First-principles data

- zinc-blende BeSe in No. 216: PET-OMat-S (machine-learned potential) mean atomic volume 17.4 A^3/atom
- monoclinic Ni3In2Bi2 in No. 12: PBEsol mean atomic volume 19.0 A^3/atom
- Ti5NbN6 in C2/m: PBEsol mean atomic volume 9.5 A^3/atom
- tetragonal LaOBiTe2 in No. 129: r2SCAN mean atomic volume 29.6 A^3/atom
- tetragonal ordered Zr0.25Ti0.75O2 in No. 121: rigid-ion Morse (force field) mean atomic volume 11.3 A^3/atom
- rhombohedral B2CS in No. 160: PBEsol mean atomic volume 8.9 A^3/atom
- CSi3 in P2/m: PET-OMat-S (machine-learned potential) mean atomic volume 15.2 A^3/atom
- MnP-type CrP: PBE mean atomic volume 12.1 A^3/atom [experiment: volume = 12.47 Å³/atom (diffraction)]